Simulation summary

PET-MAD-S 1.6 (machine-learned potential) gives Sc3AlInN5 in P2/m a bulk modulus B0 of 209 GPa.
PBEsol gives the Al2Cu(110) surface in No. 47 (4.3 Å film) a surface energy per unit area of 1.08 J m⁻².
PBE predicts that the (010) surface of C54 TiSi2 in Fddd (6.2 Å film) has a density of electronic states g(E) within roughly 0.2 eV on either side of the Fermi level of 0.610 states/eV per atom.
PBE gives the ordered AlP0.2As0.8(11-20) surface in No. 160 (6.0 Å film) a surface energy per unit area of 0.78 J m⁻².
HSE06 gives Zr2N2O in No. 11 a calculated widest gap in the density of states around EF of 2.108 eV and a calculated E_gap (HOMO-LUMO) of 2.108 eV.
PW91 predicts that Ru2Si in No. 62 has a density of electronic states g(E) within roughly 0.4 eV on either side of the Fermi level of 0.770 states/eV per atom.
PBEsol predicts that a lead dopant on a zirconium site (next to 2 C and 4 N) in Zr4CN3 in No. 221 (12.5% Pb) has a density of electronic states g(E) within roughly 0.4 eV on either side of the Fermi level of 0.317 states/eV per atom.
rVV10 predicts that AlBN2 in No. 187 (remark: doubtful) has a c of 6.590 Å.
r²SCAN predicts that NiCoB2 in No. 11 has a density of electronic states g(E) within roughly 0.2 eV on either side of the Fermi level of 0.437 states/eV per atom.
HSE06 predicts that the PbF2(111) surface in No. 225 (10.4 Å film) has a calculated smallest valence-to-conduction band gap at the same k-point of 5.694 eV. Experimentally, bulk PbF2 (CaF2 type, Fm-3m) has a band gap of 5.0 eV (approximate).
PBEsol predicts that Li2RhGa in No. 216 has a calculated VBM–CBM gap of 0.00 eV.
PBE+D3 gives an indium dopant on a magnesium site in CaMg2Bi2 in No. 164 (1 in 12) (remark: doubtful: it includes the strain energy of another functional's geometry) a substitution energy of 1.03 eV.
PBE+D3(BJ) gives a 2D sheet of ordered WSe1.5S0.5 in No. 8 (2 layers) (remark: doubtful) an electron affinity χ of 3.71 eV.
PBEsol gives Sn substituting for Ga (11-fold site) in Pt2Ga3 in P-3m1 (11.1% Sn) a lattice parameter a of 4.291 Å, a c of 5.280 Å, an average distance from the dopant site to its 11 nearest neighbors of 2.910 Å and an atomic volume change ΔΩ/Ω0 of 2.986 %.
HSE06+D3(BJ)-ATM predicts that Ga4AsPSb2 in Pm (remark: doubtful: it includes the strain energy of another functional's geometry) has a mixing enthalpy with respect to Pmc21 Ga2AsSb and Pmc21 Ga2PSb of 2.706 meV per atom.
PBE predicts that a 2D sheet of CdNiTiTe4 (remark: doubtful) has a maximum atom-resolved spin moment of 0.075 Bohr magnetons.
HSE06@PBE predicts that the MgCdSSe(11-20) surface in No. 156 (12.5 Å film) has an ionisation energy of 6.86 eV.
PET-OMat-S (machine-learned potential) gives the ordered Sc0.5Al0.5N(11-20) surface in No. 156 (10.0 Å film) a surface energy per unit area of 1.34 J m⁻².
PBEsol+D3(BJ) predicts that a neutral P vacancy in zinc-blende GaP in F-43m (32-atom cell, P-rich) has a formation energy of 3.58 eV.
PBEsol predicts that a silver dopant on an iridium site in IrCuAl4 in No. 166 (1 in 4) has a density of electronic states g(E) within roughly 0.4 eV on either side of the Fermi level of 0.377 states/eV per atom.
PBE predicts that Y3ScCu4 in No. 229 has a formation enthalpy of -0.24 eV/atom.
PBE gives the TiPdSi2(010) surface in No. 11 (3.5 Å film) a surface energy per unit area of 1.32 J m⁻².
PBEsol gives a 2D sheet of BiSb3Se4Te2 an ionisation energy of 5.55 eV.
PBE+D3(BJ) predicts that an antimony dopant on a molybdenum site in MoVS4 in No. 187 (1 in 4) has a substitution energy of 5.41 eV.
r²SCAN predicts that a nitrogen dopant on a hydrogen site in V2H in No. 141 (25% N) has a lattice parameter a of 5.901 Å, a c of 6.742 Å, an average distance from the dopant site to its 2 nearest neighbors of 1.904 Å and an atomic volume change ΔΩ/Ω0 of 2.774 %.
PET-OMat-S (machine-learned potential) gives a silver dopant on a platinum site in PtCuAl4 in No. 97 (1 in 4) a substitution energy of 2.47 eV.
HSE06 predicts that ordered Zr0.5Ti0.5O2 in No. 119 has a calculated VBM–CBM gap of 3.61 eV. As measured, Zr0.5Ti0.5O2 (alloy, Pbcn) has a band gap of 3.65 eV (diffuse reflectance at room temperature).
r²SCAN predicts that a neutral nitrogen-site vacancy (site 2 of 2) in beta-Nb2N (27-atom cell) has a density of electronic states g(E) within roughly 0.4 eV on either side of the Fermi level of 0.463 states/eV per atom.
PBEsol gives AgCuNiSn in No. 216 a formation enthalpy of -0.03 eV/atom.
LDA gives NaLiTa2O6 in No. 65 a Li–neighbour distance averaged over the 8 closest atoms of 2.540 Å.
LDA gives the VMoN2(11-20) surface in No. 187 (7.1 Å film) (remark: doubtful: it includes the strain energy of another functional's geometry) a surface energy per unit area of 2.79 J m⁻².
PBE gives AgCl in No. 186 (remark: doubtful: it includes the strain energy of another functional's geometry) a formation enthalpy of -0.45 eV/atom. Measurements on AgCl (Fm-3m) find a formation enthalpy of -127 kJ/mol (298.15 K).